DFT results

ZrPtSn (space group F-43m), H_{i} defect by r²SCAN+rVV10, against HSE06's band edges -> EC − ED 0.38 eV, acceptor charge transition level referenced to the VBM 0.94 eV, deepest defect level measured from the nearest band edge 0.38 eV
BaSrP2O7 (space group P21) by r²SCAN+rVV10 -> calculated band gap 5.62 eV
SiAs2O7 (space group P63/m) by DD-r²SCANH with spin-orbit coupling -> calculated band gap 7.66 eV
LaCoGaGe2 (space group I4mm), (100) surface plane by RPBE -> hydrogen adsorption energy calculated with the RPBE functional -0.27 eV
SrZnSb2 (space group P4/nmm), (102) surface plane by PET-MAD -> transition-state energy ETS for dissociative adsorption of NH3 (ML force field for both relaxation and energies) 0.29 eV, MLIP molecular adsorption energy of NH3 (MLIP-relaxed structures) -0.83 eV, machine-learned force field (MLFF) energy of side-by-side NH3 dissociation products at MLFF-optimized geometries -0.19 eV
La2Sb (space group I4/mmm) by r²SCAN+rVV10 (remark: the magnetic order is undecided) -> net spin moment 0.27 μB per atom
Pd4SbP (space group Cmc21), (010) surface plane by RPBE -> final-state energy EFS for CH4 dissociation (adjacent fragments, RPBE) 1.37 eV
TiGeO4 (space group P21/c) by DFT-HSE06 -> calculated direct band gap 3.23 eV
Y3Pd13Sb2 (space group P4/mmm) by DFT-r2SCAN -> ρ 9.80 g/cm³, energy relative to competing phases -6 meV/atom, energy of cohesion 4.69 eV/atom, DOS(EF) 0.24 per eV per atom
Si: silicon with 1 O and 1 H added, and 1 Si removed, in charge state −1, structure 48d331 by PBEsol -> energy relative to the initial configuration -1.44 eV
KPtSb (space group P63/mmc) by r²SCAN+rVV10 -> ρ 6.68 g/cm³, energy relative to competing phases 135 meV/atom, energy of cohesion 3.69 eV/atom, DOS(EF) 0.74 per eV per atom
CuPN2 (space group R-3m) by DFT-r2SCAN -> G 147 GPa, elastic modulus 369 GPa
MgSe on In2PAs at +0.5% strain, cation first by DFT-PBEsol -> barrier layer strain (absolute value) 1.27 %
SrHBr (space group P4/nmm) by an estimate of Eu²⁺'s light (r²SCAN+U ΔSCF and a learned potential's force constants) -> estimated energy difference between the Eu(II) absorption and emission maxima 0.80 eV, predicted full width at half maximum of Eu²⁺ emission at 300 K 387 meV
Sc4Sn2C (space group I4/mmm) by DFT-PBEsol -> net spin moment 0.00 μB per atom
IrInSn (space group Fddd) by DFT-r2SCAN -> net spin moment 0.00 μB per atom